| Crystal | Symmetry | Case | observed | Functional | Volume [Å³/atom] |
|---|---|---|---|---|---|
| hexagonal ZnCu<sub>3</sub>PtGd | #187 | - | - | r²SCAN | 15.8 |
| hexagonal Ta<sub>6</sub>Ba<sub>3</sub>Si<sub>4</sub>O<sub>26</sub> | #189 | - | volume = 13.98 Å³/atom (diffraction) | r²SCAN | 14.0 |
| hexagonal IrOsB<sub>2</sub> | #187 | - | - | r²SCAN | 10.5 |
| monoclinic SnPt<sub>2</sub>Na<sub>2</sub>Si | #4 | - | - | r²SCAN | 22.8 |
| triclinic CaSr<sub>3</sub>B<sub>8</sub>O<sub>16</sub> | #1 | - | - | r²SCAN | 9.9 |
| orthorhombic Eu<sub>3</sub>PbSe<sub>4</sub> | #47 | - | - | r²SCAN+rVV10 | 28.6 |
| tetragonal BiZrSc | #139 | - | - | r²SCAN | 23.8 |
| LiMg2CoO4 | R-3m | - | - | r²SCAN+U | 9.2 |
| triclinic K<sub>7</sub>Si<sub>3</sub>C<sub>32</sub>F<sub>21</sub> | #1 | - | - | r²SCAN+rVV10 | 13.2 |
| tetragonal AuCuCs<sub>2</sub>Cl<sub>6</sub> | #139 | - | - | r²SCAN+rVV10 | 27.0 |
| orthorhombic Hg<sub>2</sub>Li<sub>10</sub>S<sub>7</sub> | #42 | - | - | r²SCAN | 17.9 |
| TiNiP | Pnma | - | - | r²SCAN+rVV10 | 12.2 |
| tetragonal In<sub>2</sub>ZnPd<sub>3</sub>Zr<sub>2</sub> | #115 | - | - | r²SCAN | 17.8 |
| monoclinic PdPb<sub>2</sub>Br<sub>6</sub> | #14 | - | - | r²SCAN+rVV10 | 29.1 |
| tetragonal VHfGe | #129 | - | - | r²SCAN | 16.4 |
| rhombohedral ScNaSe<sub>2</sub> | #166 | - | - | r²SCAN | 22.9 |
| nickel cadmium antimonide (NiCdSb2) | P-3m1, trigonal | no spin | - | r²SCAN | 22.1 |
| Hg2TeBr6 | P1 | - | - | r²SCAN+rVV10 | 32.3 |
| LiLuO2 | I41/amd | - | - | r²SCAN+rVV10 | 11.7 |
| orthorhombic VAl<sub>2</sub>BO<sub>6</sub> | #62 | - | - | r²SCAN+U | 8.7 |
| hexagonal NiCoP | - | - | - | r²SCAN | 10.5 |
| tetragonal TaLiN<sub>2</sub> | #141 | - | - | r²SCAN+rVV10 | 10.0 |
| tetragonal TlLiO<sub>2</sub> | #141 | - | - | r²SCANh | 11.8 |
| orthorhombic BiPbCs | #36 | - | - | r²SCAN | 44.6 |